Computed values

Br2 Cs1 F4 Hf1 Rb1 in Cm, No. 8, 1 + 1 superlattice | DFT-HSE06 (remark: doubtful: it relaxed to a cell whose proportions differ from the given one's by over 8%) | calculated band gap 6.1 eV
B1 Se1, free-standing 2D crystal, two layers, turned 180°, Se over Se | rVV10 | electron affinity 3.3 eV
ordered Hf0.5Ti0.5PdNiAl in P-4m2, No. 115, 1 + 1 superlattice | TM (remark: doubtful: it includes the strain energy of another functional's geometry) | energy of formation -0.6 eV per atom
PbFCl-type LaSF | DFT-HSE06 | lattice constant a 4.036 Å | lattice constant c 6.981 Å | density 5.549 g/cm³ | mean distance to the nearest neighbour 2.697 Å | mean distance from S to its 13 nearest neighbours 3.204 Å [expt.: a = 4.02, c = 6.99 Å (PbClF type), density 5.54 g/cm³ (tetragonal PbFCl type, 298 K, directly measured, not X-ray)]
TaNi4Zn in F-43m | DFT-HSE06 | calculated band gap 0.0 eV
ordered ZrSi0.5Ge0.5 in P2_1/c, No. 14, 2 + 2 superlattice | DFT-PBEsol | density of states within about 0.4 eV of the Fermi level 0.306 states/eV per atom
ordered TiPdSi0.5Ge0.5 in P2_1/m, No. 11, 2 + 2 superlattice | mBEEF (remark: doubtful: it includes the strain energy of another functional's geometry) | energy of formation -0.9 eV per atom
Ir2In3 in P-3m1 | LAK | density of states within about 0.4 eV of the Fermi level 0.501 states/eV per atom
Au1 La2 Li1 O2 S2 in P-4m2, No. 115 | DFT-r2SCAN | hole mass (harmonic mean over directions) 0.679 m_e
hcp Pd | N12 | volume 15 Å³ per atom [expt.: Pd (Fm-3m): volume 14.71 Å³/atom (diffraction)]
ordered Hf2In0.5Ga0.5C in R-3m, No. 166, 1 + 1 superlattice | DFT-r2SCAN | density 11.37 g/cm³ | mean distance to the nearest neighbour 2.455 Å | lattice constant a 3.296 Å | lattice constant c 42.99 Å | mean distance from Ga to its 12 nearest neighbours 3.109 Å | mean distance from In to its 12 nearest neighbours 3.210 Å
Mg1 N2 Sn1 in Cm, No. 8 | WC (remark: doubtful: it includes the strain energy of another functional's geometry) | energy of formation -0.5 eV per atom